Computed values

PBEsol+U gives tetragonal MnKF₃ (space group No. 140) (-1.5% uniaxial strain along [001]) (remark: not the ground state) a largest spin moment on one atom of 4.665 μB. Measurements on unstrained MnKF3 (Pnma) find an ordered moment of 4.8 μB (for Mn, 10 K, neutron powder diffraction). HSE06 predicts that MnZr3O8 (space group R-3m) (on the lattice of MnRh3O8) has a largest spin moment on one atom of 2.929 μB and a median energy of the optical transitions of 9.400 eV.